First-principles data

We ran HSE06+D3 on IPTe (P3m1) and found that its highest zone-centre vibration of the computed cell is 325.4 cm⁻¹.
When Hf2N2S (P-3m1) (+1.5% uniaxial strain along [0001]) is calculated with HSE06, the computed smallest direct gap is 2.856 eV.
When C3Hf2Mo (C2/m) is calculated with HSE06, the volume is 12 Å³/atom.
When AlRhZn2 (I-4m2) is calculated with HSE06, the density of states within about 0.2 eV of the Fermi level is 0.255 states/eV per atom, the mean Fermi velocity is 7.683 10⁵ m/s, the shear modulus (Hill average) is 61.96 GPa, the Young's modulus (Hill average) is 162.6 GPa, the elastic constant C11 is 191.1 GPa and the elastic constant C12 is 155.9 GPa.
When MgSe (P3m1) is calculated with AM05, the volume is 27 Å³/atom.
We ran LDA on O6PbSnTi2 (Amm2) (remark: doubtful: it relaxed to a cell whose proportions differ from the given one's by over 8%) and found that its volume is 12 Å³/atom.
We ran LDA on ordered AuSeBr0.75Cl0.25 (P1) and found that its electron effective mass is 0.29 m_e.
When Al2Ir (Fm-3m) is calculated with PBEsol, the resistivity at 300 K is 9 μΩ cm.
We ran PET-OMAD-S (machine-learned potential) on Ag5MgSr (I-4m2) (-0.75% uniaxial strain along [001]) and found that its energy relative to the unstrained cell is 0.375 meV/atom and its uniaxial stress, positive in tension is -0.816 GPa.
When AlCa2Pd3 (R-3m) is calculated with MS-B86bl, the volume is 19 Å³/atom.
We ran MACE-MPA-0+D3(BJ) (machine-learned potential) on rock-salt CaTe (+1.5% biaxial strain in the (110) plane) and found that its volume is 32 Å³/atom. When unstrained CaTe (Fm-3m) is measured, the volume is 31.93 Å³/atom (diffraction).
When HfNTa (P3m1) is calculated with PBEsol, the computed band gap is 0.0 eV.
When AlP (P-6m2) is calculated with HSE06 (remark: doubtful: it includes the strain energy of another functional's geometry), the formation energy is -0.1 eV/atom. As measured, AlP (F-43m) has a formation enthalpy of -39.8 kcal/mol, or -0.863 eV/atom (298 K).
When NiRu2W (P4/mmm) (-2% uniaxial strain along [001]) is calculated with r2SCAN (remark: without LO-TO splitting), the highest zone-center phonon is 240 cm-1.
When La2P2PdPt (P-6m2) (-2% biaxial strain in the (0001) plane) is calculated with LDA, the volume is 20 Å³/atom.
When BiIn2Ni4SbTi4 (I-4) (-1% biaxial strain in the (001) plane) is calculated with CHGNet 0.3.0 (machine-learned potential), the volume is 18 Å³/atom.
When AlCuO8W2 (C2/c) is calculated with LDA+U (remark: doubtful), the hole mass (harmonic mean over directions) is 2.773 m_e.
When CdZr2N (R-3m) (on the lattice of MgZr2N) is calculated with HSE06, the computed band gap is 0.0 eV.
We ran r²SCAN+rVV10 on PSn (R3m) and found that its density of states within about 0.4 eV of the Fermi level is 0.071 states/eV per atom.
When LiNPdSr2 (P4/mmm) is calculated with HSE06, the elastic constant C44 is 21.98 GPa, the Poisson's ratio (Hill average) is 0.231, the longitudinal speed of sound in a polycrystal is 4.428 km/s, the transverse speed of sound in a polycrystal is 2.619 km/s and the elastic Debye temperature is 310.2 K.
When ordered WS1.5Se0.5 (Imm2) is calculated with HSE06, the computed band gap is 0.0 eV.
When Ga2InTe2 (Cm) is calculated with HSE06, the density of states within about 0.4 eV of the Fermi level is 0.271 states/eV per atom and the energy of mixing from In3Te2 and Ga3Te2 in the R-3m structure is 4.325 meV/atom.
When GaSc2Zn (Fm-3m) is calculated with PBEsol (remark: without LO-TO splitting), the highest zone-center phonon is 236 cm-1.
We ran HSE06 on Ge2W (I4/mmm) (-1% biaxial strain in the (001) plane) (remark: without LO-TO splitting) and found that its highest zone-center phonon is 283 cm-1.
When Mg5NbO6 (C2/m) is calculated with r2SCAN, the volume is 10 Å³/atom.
When O3Ti2Zr4 (C2/m) is calculated with SCAN (remark: doubtful: it includes the strain energy of another functional's geometry), the energy of mixing from Ti2O and Zr2O in the P-3m1 structure is 60.67 meV/atom.
We ran MVS on ordered Ge0.5SiSn0.5C (P3m1) (+3.6% shear strain between [1-100] and [11-20]) and found that its density of states within about 0.2 eV of the Fermi level is 0.112 states/eV per atom.
When SrCaSn2Te4 (P2/m) is calculated with r2SCAN, the lattice constant a is 7.931 Å, the lattice constant b is 4.577 Å, the lattice constant c is 7.989 Å, the density is 5.312 g/cm³, the mean distance to the nearest neighbour is 3.219 Å and the β of the conventional cell is 109.3 °.
When Bi2GeSb2Te7 (P-3m1) is calculated with r²SCAN+rVV10, the density is 6.907 g/cm³, the mean distance to the nearest neighbour is 3.030 Å, the lattice constant a is 4.315 Å and the mean distance from the Bi site to its 6 nearest neighbours is 3.153 Å.
We ran BLYP+D3 on AsBiTe3 (P21/m) and found that its electron effective mass is 0.15 m_e.
When Ag3Pt (C2/m) is calculated with r2SCAN, the density is 12.95 g/cm³, the mean distance to the nearest neighbour is 2.843 Å, the lattice constant a is 9.510 Å, the lattice constant b is 2.856 Å, the lattice constant c is 4.969 Å and the β of the conventional cell is 99.84 °.
When Ga2LaMn2 (I4/mmm) is calculated with PBEsol (remark: not the ground state), the lowest optical phonon at the zone centre (negative if imaginary) is 112.5 cm⁻¹.